Compound, Symmetry, expt., Theory, Volume [Å³/atom]
hexagonal CoO2, No. 190, CoO2 (Cm): volume = 10.12 Å³/atom (diffraction), r2SCAN+U, 15
tetragonal ReMnAl4, No. 123, -, r²SCAN, 14
tetragonal K2MgSiS4, No. 82, -, r2SCAN+rVV10, 25
rhombohedral NiCrO3, No. 148, -, r2SCAN+rVV10, 9
Cs2BiGaBr6, Fm-3m, -, rev-vdW-DF2, 38
hexagonal KNbS2, No. 187, KNbS2 (P63/mmc): volume = 19.65 Å³/atom (diffraction), r²SCAN, 20
Al2HfO5, Cmcm, -, GGA-PBE, 11
tetragonal BaPd2P, No. 129, -, r²SCAN, 23
K6Pr4Te5, P-3m1, -, r²SCAN, 48
rhombohedral LaAc3Te6, No. 167, -, r2SCAN+rVV10, 37
orthorhombic NaCaCo2F7, No. 74, -, r2SCAN+U, 13
rhombohedral KTlO2, No. 166, -, r²SCAN, 16
tetragonal TaBe2Si2, No. 139, -, r²SCAN, 13
rhombohedral Be12C3N4, No. 146, -, GGA-PBE, 7
orthorhombic NaOsO3, No. 63, -, r²SCAN, 11
hexagonal CoZr2NbS6, No. 182, -, r²SCAN, 19
Be3(BO3)F3, Cmc21, -, r²SCAN, 13
KAlSeS, Cc, -, GGA-PBE, 28
zinc-blende MgS, -, MgS (Fm-3m): volume = 17.61 Å³/atom (diffraction), r2SCANh, 23
tetragonal MnNbO4, No. 109, -, GGA-PBE, 11
hexagonal TaMo2B6, No. 191, -, GGA-PBE, 9
trigonal LiYb2In3, No. 156, -, r²SCAN, 26
Pd6GeSbP, P-6, -, r²SCAN, 16
hexagonal YRu3Be2, No. 191, -, LDA, 14